Computed values

When 3R-MoS$_{2}$ (sheared by +0.75% between the [0001] and [11-20] axes) is calculated with LDA, the lowest optical phonon frequency at Γ (imaginary shown as negative) is 291.9 1/cm. When K$_{4}$NiCo$_{2}$O$_{6}$ [C2/m, #12] is calculated with PBE+U, the calculated lowest unoccupied minus highest occupied band energy on the Brillouin-zone sampling grid (can exceed the band gap, 0 if smaller than 0.1 eV) is 1.76 eV. We ran GGA-PBEsol on CuCrTe$_{2}$ [P-4m2, #115] (under uniaxial strain of +2% in the [100] direction) and found that its volume per atom is 26.1 Å^3/atom. We ran PET-OMat-S (machine-learned potential) on Ni$_{3}$AlC [Pm-3m, #221] and found that its volume per atom is 10.6 Å^3/atom. We ran LDA on antiperovskite Ca$_{3}$NBi [Pm-3m, #221] and found that its bulk modulus B$_{0}$ is 65 GPa. We ran PBE+U on Mn$_{2}$NiMoO$_{6}$ [R3, #146] and found that its volume per atom is 11.3 Å^3/atom. We ran r2SCAN+D3(BJ) on wurtzite MgS [P63mc] (started as wurtzite) and found that its ΔE (vs. P63mc phase) is -6.78 meV per atom. We ran GGA-PBEsol on B1 LaS and found that its bulk modulus B$_{0}$ is 90 GPa. Measurements on it find a bulk modulus of 83 GPa (fcc). When In$_{5}$AlP$_{6}$ [Pm, #6] (+0.5% biaxial strain parallel to (001)) is calculated with SevenNet-0 (machine-learned potential), the volume per atom is 25.6 Å^3/atom. We ran GGA-PBEsol on HfTiN$_{2}$ [P4/mmm, #123] (under uniaxial strain of +0.8% in the [110] direction) and found that its volume per atom is 10.5 Å^3/atom. When ScInAl$_{2}$N$_{4}$ [P3m1, #156] (-1.5% biaxial strain parallel to (11-20)) is calculated with HSE, the calculated E$_{g}$ is 2.76 eV. We ran PBE+D3(BJ) on InGa$_{3}$Se$_{4}$ [P3m1, #156] (uniaxially strained by +2.4% along [11-20], zero transverse strain) and found that its calculated direct band gap is 0.354 eV. We ran mBJ on GaAl$_{2}$Sb$_{3}$ [Imm2, #44] (under uniaxial strain of +2.25% in the [010] direction) (remark: doubtful) and found that its CBM effective mass is 0.22 m_0. When TaRuN$_{2}$ [P-3m1, #164] is calculated with LDA, the calculated E$_{g}$ is 0.00 eV. We ran EAM (force field) on D022 TiAl$_{3}$ [I4/mmm, #139] (remark: doubtful: it relaxed to a cell whose proportions differ from the given one's by over 8%) and found that its volume per atom is 17.1 Å^3/atom. When SnSiO$_{4}$ [P2$_{1}$, #4] (+2% biaxial strain parallel to (001)) is calculated with GGA-PBE, the CBM effective mass is 0.63 m_0. We ran SevenNet-l3i5 (machine-learned potential) on cubic SnTe and found that its volume per atom is 33.0 Å^3/atom. Experimentally, it has a volume of 31.55 Å³/atom (diffraction). We ran GGA-PBEsol on YVB$_{4}$ [Pmmm, #47] and found that its calculated E$_{g}$ is 0.00 eV. When CrNi$_{6}$Al [P4/mmm, #123] is calculated with MACE-MPA-0 (machine-learned potential), the stiffness matrix element C44 is 136.1 GPa, the Poisson's ratio (Voigt–Reuss–Hill average) is 0.271, the speed of sound (longitudinal, polycrystalline) is 6.294 km/s, the isotropic aggregate V$_{S}$ is 3.530 km/s and the Debye temperature from elastic constants is 523.0 K. We ran r²SCAN on MgCdCa$_{8}$Se$_{10}$ [P3m1, #156] and found that its calculated direct band gap is 1.654 eV. We ran MACE-MPA-0 (machine-learned potential) on SnSi$_{3}$Ge$_{4}$ [P-43m, #215] (+2% biaxial strain parallel to (001)) (remark: without LO-TO splitting) and found that its ω$_{max}$(Γ) is 290 1/cm. We ran rev-vdW-DF2 on Sn$_{2}$Ge$_{2}$SeS$_{2}$Te [Pm, #6] (under uniaxial strain of +0.8% in the [001] direction) and found that its orientationally averaged effective hole mass (harmonic average) is 0.421 m_0, its strain energy per atom is 0.183 meV per atom and its applied uniaxial stress (σ > 0 for tension) is 0.358 GPa. We ran GGA-PBE on W$_{3}$O$_{8}$ [Cmmm, #65] (+0.75% biaxial strain parallel to (001)) and found that its density of states within about 0.4 eV of the Fermi energy is 0.330 states/eV per atom, its strain energy per atom is 2.596 meV per atom and its ⟨σ$_{∥}$⟩ (tension positive) is 4.899 GPa. When MnNi$_{2}$Zn [Pmmm, #47] (sheared by +4.5% between the [010] and [100] axes) is calculated with WC, the density of states within about 0.2 eV of the Fermi energy is 0.448 states/eV per atom, the avg. Fermi velocity v$_{F}$ is 4.442 10⁵ m/s, the near-E$_{F}$ spin polarization is 4.47 % and the maximum local spin moment is 3.329 Bohr magnetons. We ran MACE-MPA-0 (machine-learned potential) on hexagonal Mg$_{2}$Ni (under biaxial strain of +1% in the (11-20) plane, other dimensions fixed) and found that its strain energy per atom is 1.580 meV per atom and its ⟨σ$_{∥}$⟩ (tension positive) is 1.430 GPa. When TaSbS$_{5}$ [I4mm, #107] (under 20 GPa pressure) is calculated with GGA-PBEsol, the density of states within about 0.2 eV of the Fermi energy is 0.543 states/eV per atom. We ran MACE-MPA-0+D3(BJ) (machine-learned potential) on Li$_{2}$SO$_{4}$ [Fddd, #70] and found that its volume per atom is 10.0 Å^3/atom. Experiment gives Li2SO4 (P21/c) a volume of 11.70 Å³/atom (diffraction). We ran r²SCAN on Mn2SeTe [P2/m] (+3% uniaxial strain along [001]) and found that its volume per atom is 22.8 Å^3/atom. We ran SevenNet-l3i5 (machine-learned potential) on HfZrN$_{2}$ [P-6m2, #187] and found that its enthalpy of formation is -1.72 eV per atom. We ran GGA-PBEsol on GeSi$_{2}$N$_{4}$ [Pm, #6] (under uniaxial strain of +3% in the [100] direction) and found that its orientationally averaged effective hole mass (harmonic average) is 1.188 m_0 and its applied uniaxial stress (σ > 0 for tension) is 8.110 GPa. We ran GGA-PBE on InS [Pnma] and found that its volume per atom is 24.2 Å^3/atom. Measurements on it find a volume of 23.28 Å³/atom (diffraction). We ran PBE+D3(BJ) on Zn$_{6}$As$_{3}$BrCl$_{2}$ [P31m, #157] and found that its volume per atom is 24.2 Å^3/atom.